Calculated properties

According to MACE-MPA-0 (machine-learned potential), Pb2CuO2Br (space group R-3m) has a G_H of 12.00 GPa, a VRH-averaged elastic modulus E of 33.55 GPa, an elastic tensor component C11 of 64.95 GPa, an elastic tensor component C12 of 40.84 GPa, an elastic tensor component C13 of 49.41 GPa and an elastic tensor component C33 of 102.8 GPa.

At the DFT-PBE level, spinel FeCr2S4 (space group Fd-3m, No. 227) (at 10 GPa) shows a volume per atom of 16 Å³ per atom. Measurements on FeCr2S4 (Fd-3m) at ambient pressure find a volume of 17.85 Å³/atom (diffraction).

According to DFT (LDA), Bi4S3Te3 (space group R3m, No. 160) has a volume per atom of 29 Å³ per atom.

At the DFT-r2SCAN level, Pb3C2Ge (space group P3m1, No. 156) (at 2 GPa) shows a volume per atom of 22 Å³ per atom.

According to DFT-PBEsol, ZrW4N5 (space group I4/m, No. 87) (on the lattice of ZrTi4N5) (remark: doubtful) has a density of states N(E) averaged over approximately E_F ± 0.2 eV of 0.347 states/eV per atom.

At the DFT-r2SCAN level, Li2MnGaF7 (space group Imma) shows a magnetization M of 0.0 Bohr magnetons per atom.

According to DFT (LDA), Cs3BrI2 (space group P4/mmm, No. 123) (+1% biaxial strain in the (001) plane) has a harmonic average of the effective mass of holes over crystal directions of 1.065 m_e, an E(ε) − E(0) of 0.969 meV atom⁻¹ and an average in-plane stress (tensile positive) of 0.374 GPa.

At the Stillinger-Weber (force field) level, a sheet of WSSe (+0.8% biaxial strain in its plane) shows a lowest zone-center optical phonon frequency (negative if imaginary) of 201.1 cm-1.

According to DFT-HSE06, ScInN2 (space group P3m1, No. 156) (+3.6% biaxial strain in the (0001) plane, other dimensions held) has a theoretical electronic band gap of 2.0 eV.

According to DFT-PBEsol, CdHgZnSe3 (space group C2221) has a configurational energy (Imm2 ordering taken as zero) of -0.131 meV atom⁻¹.

According to PET-OMAD-S (machine-learned potential), Pt3Au (space group Pm-3m) has a volume per atom of 15 Å³ per atom.

According to DFT-PBE, Rb4SnS4 (space group P-43m, No. 215) (on the lattice of Cs4SnS4) has an elastic tensor component C11 of 5.42 GPa, an elastic tensor component C12 of 3.31 GPa and an elastic tensor component C44 of -4.73 GPa.